DFT results

LiMoOsIr (F-43m, #216); r2SCAN+rVV10; volume: 13.6 Å3/atom
ZnBeO<sub>2</sub> (Pna2<sub>1</sub>, #33); r²SCAN; volume: 9.0 Å3/atom
K5Fe8S10 (I4/m); r²SCAN; volume: 20.8 Å3/atom
BeGaAsTe (P3m1, #156); r2SCAN+rVV10; volume: 22.5 Å3/atom
ZnW<sub>6</sub>O<sub>12</sub> (R-3, #148); r2SCANh; volume: 11.9 Å3/atom
Cu<sub>2</sub>ZnGaSi<sub>2</sub>P<sub>3</sub>S<sub>3</sub> (P2, #3); r2SCAN+rVV10; volume: 18.2 Å3/atom
Be2TeSe (Pna21); r2SCAN+rVV10; volume: 19.6 Å3/atom
TiGe3Se6 (R3); r2SCAN+rVV10; volume: 24.1 Å3/atom
InSbSeS2 (P3m1); optB86b-vdW; volume: 24.7 Å3/atom
Y<sub>4</sub>BS<sub>3</sub> (Pm-3m, #221); PBEsol; volume: 19.9 Å3/atom
YScTe2Se2 (C2/c); r²SCAN; volume: 28.0 Å3/atom
AcTiO<sub>3</sub> (I4/mcm, #140); r²SCAN; volume: 12.8 Å3/atom
Mg<sub>2</sub>TeI<sub>2</sub> (R3m, #160); HSE06+D3; volume: 29.2 Å3/atom
Ti<sub>4</sub>VC<sub>4</sub>N (I4/m, #87); r²SCAN; volume: 9.8 Å3/atom
K<sub>2</sub>PdO<sub>2</sub> (Immm, #71); PBEsol; volume: 15.9 Å3/atom
Rb<sub>2</sub>Zn<sub>5</sub>Sb<sub>4</sub> (Cmcm, #63); HSE06; volume: 27.2 Å3/atom; vs measured: volume = 26.49 Å³/atom (200 K, diffraction)